Mg2Zn5Se2Te5 (R3m) | SevenNet-0 (machine-learned potential) (remark: without LO-TO splitting) | highest optical phonon frequency at Γ 294 cm^-1
monoclinic Ni8Pt2FeMn (C2/m) | HSE | V/N 12.3 Å³/atom
rhombohedral tungsten diboride (WB2) (R-3m) | r²SCAN | V/N 9.1 Å³/atom [expt.: WB2 (P6/mmm): volume 8.03 Å³/atom (diffraction)]
orthorhombic strontium hafnate (SrHfO3) (Cmcm), +3% biaxial strain in the (001) plane | MACE-MPA-0+D3(BJ) (machine-learned potential) | energy relative to the unstrained structure 20.59 meV/atom | average in-plane stress (σxx + σyy)/2 (tensile > 0) 7.760 GPa
cubic MoTi (Fd-3m) | GGA-PBEsol | V/N 15.4 Å³/atom
trigonal Zn3HgMg2O6 (P3m1) | SevenNet-l3i5 (machine-learned potential) (remark: without LO-TO splitting) | highest optical phonon frequency at Γ 574 cm^-1
monoclinic MnAuO2 (C2/m) | PBEsol+SOC (remark: not the ground state) | net magnetization 1.00 μB per atom
YVCu2Te4 (P2/m) | PET-OMat-S (machine-learned potential) | V/N 26.9 Å³/atom